## disodium trititanate (No. 11)
revPBE results
remark: without LO-TO splitting
top zone-centre optical mode: 856 cm⁻¹

## B2 cobalt monoaluminide (No. 221)
r2SCAN+rVV10 results
effective isotropic shear modulus μ: 140 GPa
isotropic modulus of elasticity E: 334 GPa
polycrystalline Poisson's ratio ν: 0.193
elastic stiffness constant C11: 330 GPa
elastic stiffness constant C12: 107 GPa
elastic stiffness constant C13: 107 GPa
experiment: Young's modulus 300 GPa

## chalcopyrite zinc silicon diphosphide (No. 122)
PBE results
elastic stiffness constant C33: 133 GPa
elastic stiffness constant C44: 69.7 GPa
elastic stiffness constant C66: 67.5 GPa

## PbCl2-type ThS2 (Pnma)
r2SCANh results
calculated smallest valence-to-conduction band separation at the same k-point: 1.95 eV

## zinc-blende ZnS
revPBE results
elastic stiffness constant C33: 90.8 GPa
elastic stiffness constant C44: 44.3 GPa
elastic stiffness constant C66: 44.3 GPa
experiment: C44 44.8 GPa (zincblende)

## orthorhombic zinc monoantimonide
BEEF-vdW results
bulk modulus K: 41 GPa
experiment: bulk modulus 54.8 GPa (roughly, at 300 K, from ultrasonic elastic constants)

## NaOsO3 (Pnma)
BLYP results
effective isotropic shear modulus μ: 85.9 GPa
isotropic modulus of elasticity E: 215 GPa
polycrystalline Poisson's ratio ν: 0.252
elastic stiffness constant C11: 253 GPa
elastic stiffness constant C12: 69.5 GPa
elastic stiffness constant C13: 123 GPa

## RTA (RTA)
r2SCAN results
formation enthalpy: -2.3 eV atom⁻¹

## yttrium hypocarbide electride (No. 166)
PBE0 results
cell volume per atom: 23 Å³ per atom
experiment: volume 22.71 Å³/atom (diffraction)

## LiCuVO4 (Imma)
B3LYP results
formation enthalpy: -2.1 eV atom⁻¹

## URu2Si2 (I4/mmm)
HSE06 results
total magnetic moment per atom: 0.5 μB/atom

## CsTa3O6(SeO3)2 (P-3m1)
revPBE+D3 results
formation enthalpy: -2.0 eV atom⁻¹

## Mn3Al2Si3O12 garnet
MS2 results
spin moment at the Mn site: 4.28 Bohr magnetons

## K3CdB5O10 (No. 14)
optB86b-vdW results
formation enthalpy: -2.4 eV atom⁻¹

## La4Cu6MnS10 (P-1)
vdW-DF3-opt2 results
spin moment at the Mn site: 4.12 Bohr magnetons

## Zn3P2S8 (No. 118)
r2SCAN-L results
calculated bandgap: 2.5 eV
experiment: band gap 3.12 eV (optical)

## LiIO3 (P63)
PBE0 results
ε∞: 3.16
experiment: electronic permittivity 3.06 (along c, measured optical dielectric tensor)

## Pb7O4(BO3)Br3 (No. 15)
BLYP results
remark: it relaxed far from the starting structure
cell length a: 17.614 Å
lattice parameter b: 9.256 Å
c: 22.884 Å
β angle: 99.04 °

## C15 LuFe2 (No. 227)
MACE-MPA-0 (a learned potential that was trained on PBE), at its own relaxed structure and not DFT's results
formation enthalpy: -0.2 eV atom⁻¹

## monticellite (CaMgSiO4) (Pnma)
optB86b-vdW results
bulk modulus K: 107 GPa
experiment: bulk modulus 113 GPa (olivine, single crystal, 300 K, isothermal, K' fixed at 4, natural sample with minor Fe, high-pressure X-ray diffraction)

## antimony selenide iodide (No. 62)
SCAN results
formation enthalpy: -0.3 eV atom⁻¹
experiment: formation enthalpy -0.2671 eV/atom (powder, 298 K, electromotive force)

## rhombohedral Bi2Se3 (R-3m)
PET-MAD (a learned potential that was trained on r2SCAN), at its own relaxed structure and not DFT's results
cell volume per atom: 30 Å³ per atom
experiment: volume 28.38 Å³/atom (diffraction)

## KY(TeO3)2 (No. 62)
HSEsol results
cell volume per atom: 17 Å³ per atom
experiment: volume 17.39 Å³/atom (298 K, diffraction)

## KBOC (No. 160), on the r2SCAN structure
G0W0 from r2SCAN results
calculated bandgap: 8.9 eV

## CsDyZnTe3 (Cmcm)
HSEsol results
formation enthalpy: -1.3 eV atom⁻¹

## zinc hexathiohypodiphosphate (No. 12)
PBEsol results
cell volume per atom: 20 Å³ per atom

## yttrium indate (No. 185)
PBEsol results
formation enthalpy: -2.6 eV atom⁻¹

## dimercury difluoride (No. 139)
rVV10 results
formation enthalpy: -1.3 eV atom⁻¹
experiment: formation enthalpy -485 kJ/mol for Hg2F2 (298 K)

## osmium(IV) oxide (No. 136)
PBE0 results
formation enthalpy: -0.9 eV atom⁻¹
experiment: formation enthalpy -294.6 kJ/mol (tetragonal, 298 K)

## bismuth cadmium sulfide (Bi2CdS4) (No. 12)
PBE+D3 results
cell length a: 13.021 Å
lattice parameter b: 3.973 Å
c: 14.512 Å
β angle: 116.73 °
experiment: a = 13.12, b = 3.986, c = 14.623 Å (single crystal, 296.2 K, single-crystal X-ray diffraction, on the paper's own axes)

## dilead trioxide (No. 14)
r2SCAN+rVV10, corrected for spin-orbit coupling results
formation enthalpy: -1.0 eV atom⁻¹
experiment: formation enthalpy -491.7 kJ/mol (298 K)

## PdPb2 (I4/mcm)
r2SCAN results
cell volume per atom: 24 Å³ per atom
experiment: volume 22.95 Å³/atom (diffraction)